DFT results

## Ge3C (space group P-4m2)
GFN1-xTB (tight binding) results
bulk elastic modulus: 96 GPa

## FePb$_2$TaO$_6$ (space group C2/m)
r2SCAN results
remark: doubtful
hole conductivity effective mass (directional harmonic mean): 0.787 m_e

## hexagonal-diamond germanium (space group P6$_3$/mmc)
GFN1-xTB (tight binding) results
cell volume per atom: 24.3 Å^3/atom
expt.: Ge (Fd-3m): volume = 22.63 Å³/atom (298 K, diffraction)

## ordered In$_{1.5}$Ga$_{0.5}$O$_3$ (space group R3)
LDA results
cell volume per atom: 11.6 Å^3/atom